According to SCAN, Ga substituting for Si (site 1 of 5) in SnSi5C6 [Cm] (1 in 10) has a calculated largest eigenvalue gap in the neighborhood of the Fermi level of 1.300 eV and a calculated occupied-unoccupied gap of 0.000 eV.
At the TASK level, Zn4Se3Te [P1] shows an effective mass of electrons of 0.18 m₀.
At the PBE+D3(BJ) level, CdBiO2Br (010) [P21/m] (film thickness 8.4 Å) shows an electron affinity of 3.41 eV.
At the PBEsol+D3(BJ) level, MgZnSe2 (11-20) [R3m] (film thickness 12.2 Å) shows a calculated minimum direct band gap of 2.080 eV.
At the BLYP level, Pt2GeSi (010) [P21/m] (film thickness 7.3 Å) shows a near-Fermi-level density of states (DOS, window half-width ≈ 0.2 eV) of 0.409 states/eV per atom.
At the PBEsol level, Mn_Co in CoAgCu [P3m1] (25% Mn-doped) (remark: not the ground state) shows a near-Fermi-level density of states (DOS, window half-width ≈ 0.4 eV) of 0.792 states/eV per atom, a spin polarisation in the vicinity of the Fermi level of -51.57 %, a cell spin magnetic moment of 8.134 μB and a max. atomic spin moment ms of 3.348 μB.
At the PBEsol level, LaY3O6 (010) [Cm] (film thickness 5.5 Å) shows an E_surf of 1.45 J/m².
At the PBEsol level, a neutral F vacancy in Cs2PtF6 [Fm-3m] (36-atom cell) shows a cell spin magnetic moment of 1 μB and a max. atomic spin moment ms of 0.563 μB.
At the r2SCAN level, spinel Y2ZnS4 (remark: doubtful: it includes the strain energy of another functional's geometry) shows a heat of formation of -1.95 eV atom⁻¹.
At the r2SCAN+D3(BJ) level, a film, in (11-20) orientation, of AlCu (~10 Å thick) shows a near-Fermi-level density of states (DOS, window half-width ≈ 0.2 eV) of 0.268 states/eV per atom.
At the HSE06 level, HfSnSe2S2 [Cm] (remark: doubtful: it includes the strain energy of another functional's geometry) shows an E_mix (ref. HfSnS4 and HfSnSe4, both P3m1) of 4.042 meV/atom.
At the PBEsol level, Co3Se4 [C2/m] shows an a-axis length of 11.53 Å, a b of 3.518 Å, a unit-cell edge length c of 6.051 Å, a density of 7.643 g/cm³, an average nearest-neighbor distance ⟨dNN⟩ of 2.344 Å and an interaxial angle β in the conventional cell of 119.3 degrees. In the lab, Co3Se4 (C2/m) shows a = 12.1, b = 3.57, c = 6.18 Å (powder, diffraction, on the paper's own axes). In the lab, Co3Se4 (bornhardtite, Fd-3m) shows a density of 6.166 g/cm³ (calculated from X-ray cell).
At the HSE06 level, a two-dimensional structure of Mo2S3Se (remark: doubtful) shows an ionisation energy of 5.97 eV.
At the PBE level, Ge substituting for P in NbPO5 [P4/nmm] (1 in 4) shows an a-axis length of 6.574 Å, a unit-cell edge length c of 4.155 Å, a mean dopant-site bond length (CN = 4) of 1.742 Å and a per-atom volume change ΔV/V0 of 1.979 %.
According to PBE, neutral V_N (site 2 of 3) in W4MoN5 [P-6m2] (40-atom cell, μi = μi(pure element)) has a defect formation energy of -0.58 eV.
At the rVV10 level, a two-dimensional structure of TaWS4 [Cm] (number of layers: 1) shows an E_vac − EF of 5.89 eV.
According to HSE06@PBE, InCl [Cmcm] has a calculated band-gap energy of 1.64 eV.
At the PBE level, the (110) surface of Ti2ZnSi [Pmmm] (6.8 Å film) shows an E_vac − EF of 4.27 eV.
At the PET-MAD-S 1.6 (machine-learned potential) level, neutral Ge_Si (site 6 of 6) in Ge4Si3 [Cm] (Ge-rich limit, 42-atom supercell) shows a defect formation energy of -0.01 eV.
According to HSE06@PBE, SiGe3N4O2 [P1] has a calculated largest eigenvalue gap in the neighborhood of the Fermi level of 4.805 eV and a calculated occupied-unoccupied gap of 4.805 eV.
At the PBEsol level, TiMo2 [P21/m] shows a heat of formation of -0.09 eV atom⁻¹.
According to PBE, Tl6TeO6 (0001) [R-3] (film thickness 11.2 Å) has a calculated minimum direct band gap of 1.740 eV.
According to LDA, CdCr2Se4 [I41/amd] has a max. atomic spin moment ms of 3.181 μB.
According to PBE0@PBE, a sheet of Ga2TeSe [P3m1] (1 layer) has a calculated band-gap energy of 2.60 eV. Experiment gives GaTe0.5Se0.5 (alloy, monoclinic, C2/m) a band gap of 1.8 eV (nanostructure, photoluminescence).
At the TPSS level, MgZn2Se3 [Imm2] (remark: doubtful: it includes the strain energy of another functional's geometry) shows a heat of formation of -0.89 eV atom⁻¹.
At the PBEsol level, rock-salt VC (001) (film thickness 10.3 Å) shows an E_vac − EF of 4.34 eV. Measurements on VC (Fm-3m) find a work function of 3.85 eV (298 K).
At the LDA level, face-centered cubic Pt (110) (film thickness 20.8 Å) (remark: doubtful: it includes the strain energy of another functional's geometry) shows an E_surf of 2.51 J/m². Experiment gives Pt (Fm-3m) a mean surface energy of 2.28 J/m² (solid at melting point).
At the PBE level, a neutral Si-on-Ge antisite in GeSiO4 [Cmmm] (24-atom cell) shows a mean radial shift ⟨Δr⟩ of the defect's first neighbours (negative if inward) of -0.069 Å and a largest host-atom relaxation distance of 0.088 Å.
At the r2SCAN level, Zr2AsP3S12 [Pm] shows an average high-frequency dielectric constant of 5.771 and a n∞ (orientational average) of 2.402.
At the LDA (VWN) level, TaNbW12 [Cmmm] shows a calculated band-gap energy of 0.00 eV.
According to PBE+D3(BJ), a sheet of beta-GaSe [P63/mmc] (2 layers) has a cleavage energy Ecl of 0.31 J/m².
At the PBE+D3 level, Zn_Al in Ga3AlSb2As2 [P-4m2] (1 out of 4) shows a calculated largest eigenvalue gap in the neighborhood of the Fermi level of 0.250 eV and a calculated occupied-unoccupied gap of 0.000 eV.